Q: What does DFT-PBEsol give for a (1 0 0)-oriented KMnTe2 surface [No. 119] (10.7 Å thin film)?
A: The E_surf is 0.39 J/m².

Task: estimate the DFT-PBEsol result for the (100) surface of In3AsSSe2 [Pmn21] (10.3 Å film).
Answer: E_surf 0.42 J/m²

Task: estimate the PET-OMat-S (machine-learned potential) result for Au4Cu3 [I4/mmm].
Answer: E_form -0.04 eV atom⁻¹

Q: What does PET-OMat-S (machine-learned potential) give for neutral Ni on the Ga site (NiGa) (site 2 of 3) in Ni4AuGa3 [No. 123] (relative to the pure elements, supercell of 32 atoms)?
A: The formation energy E_f is 0.86 eV.

Task: estimate the PET-OMAD-S (machine-learned potential) result for InRhCu10 [No. 8].
Answer: E_form 0.01 eV atom⁻¹

Task: estimate the DFT-r2SCAN result for a neutral vacant Ag site (VAg) in Y5Pd2Ag [No. 69] (relative to the pure elements, supercell of 32 atoms).
Answer: formation energy E_f 1.60 eV

Task: estimate the DFT-PBEsol result for a neutral vacant Cl site (VCl) (site 1 of 3) in a sheet of AgCoCl3 (20 atoms per supercell) (remark: not the ground state).
Answer: net spin magnetisation per cell 11 Bohr magnetons and largest atomic spin magnetic moment 2.364 Bohr magnetons

Q: What does MACE-MPA-0+D3(BJ) (machine-learned potential) give for Mg2GeO4 [Fddd]?
A: The atomic volume is 11.2 Å^3/atom.
As measured, Mg2GeO4 (Fd-3m) has a volume of 10.01 Å³/atom (diffraction).

Q: What does DFT-r2SCAN give for MgRuRhSi [No. 216]?
A: The a-axis length is 5.941 Å, the density is 8.121 g/cc, the avg. NN distance rNN is 2.572 Å and the minimum interatomic distance is 2.572 Å.

Q: What does DFT (LDA) give for a neutral vacant Pt site (VPt) (site 3 of 3) in Ca2MgPt4Al3 [No. 115] (relative to the pure elements, supercell of 40 atoms) (remark: doubtful: it includes the strain energy of another functional's geometry)?
A: The formation energy E_f is 2.71 eV.

Q: What does AM05 give for Si substituting for V (12-fold site) in V5Se4 [I4/m] (6.67% Si)?
A: The near-Fermi-level density of states (DOS, window half-width ≈ 0.4 eV) is 0.707 states/eV per atom.

Q: What does PET-OMat-S+D3(BJ) (machine-learned potential) give for a (0 1 0)-oriented MgBe2Te3 surface [No. 9] (6.3 Å thin film)?
A: The E_surf is 0.58 J/m².

Task: estimate the HSEsol result for a (11-20)-oriented VPdS2 surface [No. 187] (7.7 Å thin film).
Answer: theoretical energy band gap 0.00 eV

Task: estimate the vdW-DF-cx result for the (100) surface of YCu4Zn2 [I4/mmm] (15.9 Å film).
Answer: work function Φ 3.98 eV

Task: estimate the DFT (LDA) result for a (1 1 0)-oriented Mg3Pd2In surface [No. 123] (8.7 Å thin film).
Answer: work function Φ 4.23 eV

Task: estimate the DFT-r2SCAN result for a (1 0 0)-oriented InBiS2 surface [No. 11] (12.5 Å thin film).
Answer: work function Φ 4.54 eV